With DFT (r2SCAN), we obtain for BiLuH2O2S2 [No. 6] an average electron effective mass of 0.58 m_0. With PET-OMat-S (machine-learned potential), we obtain for nickel disulfide (NiS2) [No. 58] a cell volume per atom of 15.1 Å^3/atom. When NiS2 (Pa-3) is measured, the volume is 15.24 Å³/atom (135 K, diffraction). Calculations on RuTlRb2F6 [No. 225] with DFT (PBEsol) yield a spin polarization near the Fermi level of -99.98 % and a highest spin moment of any atom of 0.822 μB. With DFT (PBEsol), we obtain for Cu7Ni3 [No. 12] a density of electronic states g(E) within roughly 0.2 eV on either side of the Fermi level of 0.592 states/eV per atom. With hybrid DFT (HSE06), we obtain for SnTi2PbO6 [No. 225] (at 2 GPa) a calculated bandgap of 2.23 eV. Calculations on Co7Rh [No. 225] (+4.5% biaxial strain in the (001) plane, other dimensions held) with DFT (PBEsol) yield a calculated bandgap of 0.00 eV. Calculations on Ca4Sb2S [No. 122] (+1% biaxial strain in the (001) plane) with SevenNet-0 (machine-learned potential) yield a strain energy of 1.367 meV per atom and a ⟨σ∥⟩ (tension positive) of 0.745 GPa. Calculations on Zn3Cd2STe4 [No. 160] (+6.75% shear strain between [1-100] and [11-20]) with hybrid DFT (HSE06) yield a calculated minimum direct band gap of 1.043 eV, a strain energy of 6.911 meV per atom and a tangential stress of 1.088 GPa. With DFT (r2SCAN), we obtain for Zn4Au4ScYSr2 [No. 12] a cell volume per atom of 22.2 Å^3/atom. With DFT (r2SCAN), we obtain for PuNaCO5 [No. 194] a cell volume per atom of 12.7 Å^3/atom. With DFT (PBEsol), we obtain for Pt3ReY2Si4 [No. 115] (remark: without LO-TO splitting) a highest Γ-point phonon frequency of 422 cm⁻¹. With HSE06+D3, we obtain for C9H5N [No. 2] a calculated minimum direct band gap of 4.007 eV.